Within PET-OMAD-S (machine-learned potential), AlBN2 (P3m1) (under biaxial strain of -2% in the (0001) plane) (remark: without LO-TO splitting) is found to have a maximum zone-center phonon frequency (no LO-TO splitting) of 1161 cm-1.

Within DFT (PBEsol), TiO2 (P4_2/mnm) (at the lattice parameters of SnO2) is found to have a C44 of 88.29 GPa, a transverse sound velocity vt of the polycrystalline aggregate of 4.649 km/s and a Debye temperature (elastic) of 664.0 K. As measured, unstrained TiO2 (rutile, P42/mnm) has a C44 of 123.9 GPa (single crystal), a transverse speed of sound of 5.15 km/s (polycrystal) and a Debye temperature of 780 K (low-temperature limit).

Within PET-OMat-S (machine-learned potential), Na3YCl6 (Fm-3m) is found to have a ΔEf of -2.0 eV/atom.

Pb3P2As4Cl4 (P3m1) (at 4 GPa) was studied in rSCAN, where its computed band gap equals 0.0 eV.

MnFeNiO4 (Imma) was studied in DFT (PBEsol), where its atomic volume equals 10 A^3/atom.

TiTaVSi6 (P2) was studied in DFT (PBEsol), where its atomic volume equals 14 A^3/atom.

HfSSe (P2/m) (ε_[001] = -1%, uniaxial) was studied in PBE+D3(BJ) (remark: without LO-TO splitting), where its maximum zone-center phonon frequency (no LO-TO splitting) equals 311 cm-1.

Hf2CP (R-3m) was studied in r2SCAN meta-GGA, where its average DOS within approximately ±0.2 eV of the Fermi level equals 0.270 states/eV per atom and its average band velocity magnitude at EF equals 7.531 10⁵ m/s.

Within GW (G0W0@PBE), CdZnSe2 (P-4m2) is found to have a computed min. direct gap of 1.590 eV. Experiment gives CdZnSe2 (alloy, F-43m) a band gap of 2.1 eV (experimental value quoted from Adachi's 2009 compilation).

Within PBE+D3(BJ), Rb2FBr (P4/mbm) (+1% uniaxial strain along [100]) (remark: doubtful) is found to have a harmonic mean of the directional hole effective masses of 1.127 m_0.

Within DFT-LDA, SbTe (P6_3/mmc) (remark: doubtful) is found to have an average DOS within approximately ±0.2 eV of the Fermi level of 0.696 states/eV per atom.

Within DFT (PBE), a sheet of SnI2 (on the lattice of PbI2) is found to have a wavenumber of the lowest-lying optical phonon at the Brillouin zone centre (negative if imaginary) of 49.55 cm-1.